When cubic AgCu2In (F-43m) (at 8 GPa) is calculated with DFT (LDA), the calculated band gap is 0.00 eV.

When tetragonal ordered BaZr0.5Ti0.5O3 (P4/mmm) is calculated with DFT-PBE, the ΔE_f is -3.18 eV per atom.

When monoclinic HfTi2O6 (C2) is calculated with DFT-r2SCAN, the calculated E_g^dir is 4.363 eV.

When trigonal HfMoCAs (P3m1) is calculated with DFT (LDA), the calculated band gap is 0.00 eV.

We ran PBE+D3 on In (I4/mmm) and found that its C13 is 36.40 GPa, its C33 is 43.74 GPa, its C44 is 10.54 GPa, its Poisson's ratio (Voigt–Reuss–Hill average) is 0.436, its polycrystalline longitudinal sound velocity is 2.538 km/s and its isotropic aggregate V_S is 0.855 km/s. In the lab, it shows a C13 of 40.51 GPa (tetragonal), a C33 of 44.4 GPa (single crystal, 293 K), a C44 of 6.55 GPa (single crystal, 293 K), a Poisson's ratio of 0.45 (298 K), a longitudinal speed of sound of 2.56 km/s (polycrystal, 293 K) and a transverse speed of sound of 710 m/s (A6 (tetragonal)).

When defect chalcopyrite ZnIn2Se4 (-1% biaxial strain in the (001) plane) is calculated with DFT-PBE, the strain-induced change in total energy is 0.819 meV atom⁻¹ and the average in-plane stress (σ_xx + σ_yy)/2 (tensile > 0) is -0.470 GPa.

When rutile GeO2 is calculated with DFT (LDA), the K_0 is 252 GPa. When it is measured, the bulk modulus is 258 GPa (rutile, K' fixed at 7).

When monoclinic In4Sn (C2/m) (-0.75% biaxial strain in the (001) plane) is calculated with DFT-PBE, the a-axis lattice constant is 5.579 angstrom, the b is 3.515 angstrom, the cell parameter along the c axis is 13.73 angstrom, the crystallographic density D_x is 7.129 g/cm^3, the average nearest-neighbor distance is 3.297 angstrom and the min. In–1NN distance is 3.297 angstrom.

When bcc W is calculated with DFT-PBEsol, the C44 is 152.1 GPa, the Poisson's ratio (Voigt–Reuss–Hill average) is 0.293, the polycrystalline longitudinal sound velocity is 5.255 km/s, the isotropic aggregate V_S is 2.844 km/s and the θ_D from the mean sound velocity is 377.3 K. Experiment gives W (Im-3m) a C44 of 160 GPa (bcc), a Poisson's ratio of 0.28 (bcc), a longitudinal speed of sound of 5410 m/s, a transverse speed of sound of 2.89 km/s (polycrystal, 295 K) and a Debye temperature of 310 K (approximate value).

We ran DFT-PBEsol on HfZr2TiO8 (C222) (+1.6% uniaxial strain along [001], other dimensions held) and found that its minimum optical phonon frequency ω_min at the Γ point (imaginary modes negative) is 106.0 cm⁻¹.

We ran DFT-r2SCAN on tetragonal AlSi2NbO8 (I-4m2) and found that its mean atomic volume is 9.7 Å^3/atom.

When trigonal InAl2N3 (P3m1) (on the lattice of GaAl2N3) is calculated with DFT-PBE, the static ε_r is 9.0.

We ran WC on a sheet of WSeTe (+2.4% biaxial strain in its plane) and found that its conduction band minimum below the vacuum level is 3.87 eV.

When Cu3Co (Pmm2) is calculated with DFT-PBEsol, the mean density of states in a window of roughly ±0.2 eV centred on E_F is 0.835 states/eV per atom, the mean magnitude of the group velocity on the Fermi surface is 2.911 10⁵ m/s, the spin polarization near E_F is -54.77 %, the largest local magnetic moment (spin contribution) is 1.422 μB, the Drude ħω_p (rms average over x, y and z) is 6.024 eV and the (ρλ)_avg over directions is 7.425 10⁻¹⁶ Ω m².

We ran DFT-PBEsol on rhombohedral RuCo3GeSi3 (R3) and found that its ΔE_f is -0.58 eV per atom.

When InGa3N2Sb2 (R3m) is calculated with PET-MAD-S 1.6 (machine-learned potential), the ΔE_f is 0.11 eV per atom.